DFT results

compound & symmetry & functional & result & measured \\
\hline
CLYC (YLiCs$_2$Cl$_6$) & - & PET-OMat-S (machine-learned potential) & volume 29.9 Å³/atom & volume = 28.82 Å³/atom (diffraction) \\
MgPb$_2$H$_6$ & I4/mmm & PET-OMAD-S (machine-learned potential) & formation energy 0.28 eV/atom & - \\